First-principles data

Formula & Space group & Case & measured & Functional & Remark & Result \\
\hline
zinc-blende InP & F-43m & +2.4% uniaxial strain along [111], other dimensions held & unstrained InP (zincblende, F-43m): electron mass 0.077 m_e (300 K) & GGA-PBE & doubtful: the gap is so narrow that the bands may be inverted & effective mass of electrons 0.03 m_0 \\
fluorite-type AuGa$_{2}$ & - & uniaxial strain ε = +2.4% along [001] & - & CHGNet 0.3.0 (machine-learned potential) & - & elastic strain energy 0.341 meV/atom; stress along the uniaxial loading direction (positive for tension) 0.136 GPa \\
GaP & - & 1 GPa & GaP (F-43m) at ambient pressure: band gap 2.26 eV (300 K) & HSE06@PBE & - & computed VBM–CBM gap 2.2 eV \\
Ta$_{2}$RuCu & I4/mmm & - & - & GGA-PBEsol & - & lowest optical phonon frequency at Γ (imaginary shown as negative) 109.2 1/cm; basal-plane resistivity due to electron-phonon scattering at 300 K 25.87 uOhm cm; phonon-induced electrical resistivity in the c direction at 300 K 30.68 uOhm cm; e-ph coupling constant 0.811; electron mean free path (EMFP) at 300 K 3.603 nm \\